Calculated properties

* SnHf$_2$SiO$_8$ in P-1: DFT-PBE density 7.681 g/cm³, mean distance to the nearest neighbour 1.921 Å, lattice constant a 4.734 Å, lattice constant b 5.565 Å, lattice constant c 5.590 Å, mean distance from Si to its 6 nearest neighbours 1.846 Å
* PbSnS$_2$ in Amm2, isolated sheet, 2 monolayers: DFT (LDA) (remark: doubtful) electron affinity 3.01 eV
* AuBr (gold monobromide) in P4$_2$/ncm, isolated sheet, 3 monolayers: PBE+D3 ionization energy 5.02 eV
* Ge$_3$Si$_3$N$_8$ in R-3m, S on the N site (S$_\text{N}$) (next to 2 Ge and 2 Si), 1 out of 16: DFT-r2SCAN (remark: doubtful) substitution energy 3.94 eV
* SnGeO$_4$ in P2$_1$/c, neutral Ge antisite on the Sn site (Ge$_\text{Sn}$), 24-atom simulation cell, with respect to the elemental phases: TPSS (remark: doubtful: it includes the strain energy of another functional's geometry) formation energy 1.19 eV
* ScInGaN$_3$ in P3m1: DFT-PBEsol calculated widest gap near the Fermi level 1.574 eV, calculated gap between filled and empty levels 1.574 eV
* rhombohedral LaOF in R-3m: WC volume 15.7 Å³ per atom; vs measured: volume 15.96 Å³/atom (diffraction)
* TiWN$_2$ in Imm2: DFT-PBEsol density of states within about 0.4 eV of the Fermi level 0.093 states/eV per atom
* orthorhombic tridymite (silicon dioxide) in C222$_1$, (110) surface, 4.4 Å thick layer: rigid-ion Morse (force field) surface energy 1.31 J/m²; vs measured: SiO2 (amorphous): mean surface energy 0.26 J/m² (siloxane (Si-O-Si) surface)
* TaW$_2$Mo(001) surface in C2/c, 6.8 Å thick layer: EAM (force field) surface energy 2.33 J/m²
* ScAlBr6 in R-3: PET-OMat-S (machine-learned potential) volume 28.2 Å³ per atom
* NaYS$_2$ (sodium yttrium sulfide) in R-3m, (11-20) surface, 4.0 Å thick layer: DFT-r2SCAN surface energy 0.77 J/m²